First-principles data

* As2Be2Ge2PSb (C2): r2SCAN+rVV10 ΔE_f -0.18 eV/atom
* Mo3Ta3W2 (Immm): r2SCAN+SOC (remark: doubtful: it includes the strain energy of another functional's geometry) ΔE_f -0.18 eV/atom
* Au7Pd2 (P-31m): revTPSS (remark: doubtful: it includes the strain energy of another functional's geometry) ΔE_f -0.04 eV/atom
* Ag3AuHg4S4 (P-1): GGA-PBEsol (remark: doubtful: it relaxed to a cell whose proportions differ from the given one's by over 8%) ΔE_f -0.08 eV/atom
* MoS3Se5W2Zr (Pm): r2SCAN+D3(BJ) ΔE_f -0.88 eV/atom
* AlNi3Ru2Si4 (Cmmm): MACE-MPA-0 (machine-learned potential) ΔE_f -0.50 eV/atom
* La3CuGeS7 (P63): GGA-PBEsol ΔE_f -1.62 eV/atom
* Fe5Si3 (Im-3m): GGA-PBEsol ΔE_f -0.53 eV/atom [measured: Fe5Si3 (P63/mcm): formation enthalpy = -245 kJ/mol, or -0.317 eV/atom (298 K)]
* As2Ba4CsRb3Sb2 (I4mm): GGA-PBEsol ΔE_f -0.72 eV/atom
* Al2MnRe3 (Amm2): GGA-PBEsol (remark: doubtful: it relaxed to a cell whose proportions differ from the given one's by over 8%) ΔE_f -0.23 eV/atom
* Cu3OTi3 (Fd-3m): MACE-MPA-0 (machine-learned potential) ΔE_f -0.86 eV/atom
* Mo5TaV4 (P4/mmm): HSE (remark: doubtful: it includes the strain energy of another functional's geometry) ΔE_f -0.14 eV/atom
* Cd6S2SeTe3 (Cm): r²SCAN ΔE_f -0.64 eV/atom
* ZrOTe (P4/nmm), sheet, 1 layer: GGA-PBEsol (remark: doubtful: it includes the strain energy of another functional's geometry) ΔE_f -2.17 eV/atom
* Ag3Cd2CuSi2Te8 (C2): GGA-PBEsol ΔE_f -0.12 eV/atom
* Zr3Nb3Au2 (R32): DFT-LDA (remark: doubtful: it includes the strain energy of another functional's geometry) ΔE_f -0.28 eV/atom
* V3W5 (P4/mmm): GAM (remark: doubtful: it includes the strain energy of another functional's geometry) ΔE_f -0.05 eV/atom
* CaGaGeRh2 (P4/nmm): GGA-PBEsol ΔE_f -0.78 eV/atom
* Y3CuAl5 (P-62m): vdW-DF3-opt1 (remark: doubtful: it includes the strain energy of another functional's geometry) ΔE_f -0.54 eV/atom
* BaPdSn3 (I4mm): HSE (remark: doubtful: it includes the strain energy of another functional's geometry) ΔE_f -0.72 eV/atom
* CaMgN3Ta (P2_1/m): GGA-PBEsol ΔE_f -1.27 eV/atom
* Ag6CaLa2 (P6/mmm): mBEEF (remark: doubtful: it includes the strain energy of another functional's geometry) ΔE_f -0.35 eV/atom
* monoclinic Ag2CO3: r²SCAN ΔE_f -0.87 eV/atom [measured: formation enthalpy = -505.8 kJ/mol (powder, 298 K, standard thermochemical value)]
* Al5Ga2N7 (C2/m): GGA-PBEsol ΔE_f -1.00 eV/atom
* Br2CdO2Sn2 (C2/m): r2SCAN+rVV10 ΔE_f -1.31 eV/atom
* SnGeTe3S (P1): PET-MAD-S 1.6+D3(BJ) (machine-learned potential) ΔE_f -0.18 eV/atom
* black orthorhombic CsI3Pb: GGA-PBEsol ΔE_f -1.21 eV/atom [measured: formation enthalpy = -538.9 kJ/mol (solution calorimetry in DMSO)]
* Au4In3Sb (Cm): r²SCAN (remark: doubtful: it includes the strain energy of another functional's geometry) ΔE_f -0.20 eV/atom
* Pt2Cu (Cmcm): HSE (remark: doubtful: it includes the strain energy of another functional's geometry) ΔE_f -0.16 eV/atom
* MgAgAs-type ErNiSb: PET-OMat-S (machine-learned potential) ΔE_f -0.90 eV/atom
* LaYAgAl (F-43m): PET-OMAD-S (machine-learned potential) ΔE_f -0.34 eV/atom
* CoHf3Nb2Sb2Ti (Amm2): GGA-PBEsol ΔE_f -0.39 eV/atom